DFT results

K2NiF4-type O4Sr2Ti, +3% shear strain between [110] and [001]
functional: LDA+U
calculated smallest direct gap: 2.527 eV

Ga2STe [No. 164], -1.6% uniaxial strain along [1-100]
functional: HSE06+D3
calculated smallest direct gap: 0.633 eV
energy relative to the unstrained cell: 1.508 meV/atom
uniaxial stress, positive in tension: -1.557 GPa

GaInPAs [Pmm2]
functional: GW (G0W0 from HSE06)
calculated smallest direct gap: 1.361 eV

InGeS3 [C2/m], at 0.5 GPa
functional: PBEsol+D3(BJ)
calculated smallest direct gap: 0.892 eV

AgBiBr6Rb2 [No. 225], -2% uniaxial strain along [111]
functional: DFT-PBEsol
calculated smallest direct gap: 2.161 eV

Al4C4Si [No. 186]
functional: DFT-PBEsol
calculated smallest direct gap: 1.691 eV
experiment: smallest direct gap 3.2 eV (hexagonal wurtzite-type Al4C4Si, phase modulated spectroscopic ellipsometry)

stibnite-type Bi2S3
functional: HSE06+D3(BJ)
calculated smallest direct gap: 2.062 eV
experiment: Bi2S3 (Pnma): smallest direct gap 1.7 eV (electrodeposited film)

C10H10Br2N2Pd [C2/m], -3% biaxial strain in the (100) plane, other dimensions held
functional: DFT-HSE06
calculated smallest direct gap: 3.615 eV

O6Se2Zr [No. 164]
functional: SCAN+rVV10
calculated smallest direct gap: 4.498 eV

GaInN8Sc6 [No. 5]
functional: DFT-HSE06
calculated smallest direct gap: 2.054 eV

Al2As2Ga3N3 [No. 5], -1.5% biaxial strain in the (001) plane
functional: DFT-HSE06
calculated smallest direct gap: 2.214 eV
hole mass (harmonic mean over directions): 1.273 m_e
energy relative to the unstrained cell: 5.194 meV/atom
mean in-plane stress, positive in tension: -3.639 GPa

C6H12O2 [No. 2]
functional: HSEsol
calculated smallest direct gap: 7.173 eV

Ba2O8Si3 [No. 4], +0.75% biaxial strain in the (001) plane
functional: GW (G0W0 from PBEsol)
calculated smallest direct gap: 6.705 eV

calcium ferrite-type Al2CaO4 [No. 62], +3% biaxial strain in the (001) plane
functional: DFT-HSE06
calculated smallest direct gap: 6.963 eV

Rb2CuAuCl2Br4 [I4/mmm], at 1 GPa
functional: evGW0@PBEsol
calculated smallest direct gap: 0.959 eV

As2CsO8Ta [No. 12], -1% biaxial strain in the (010) plane
functional: LC-ωPBE
calculated smallest direct gap: 10.76 eV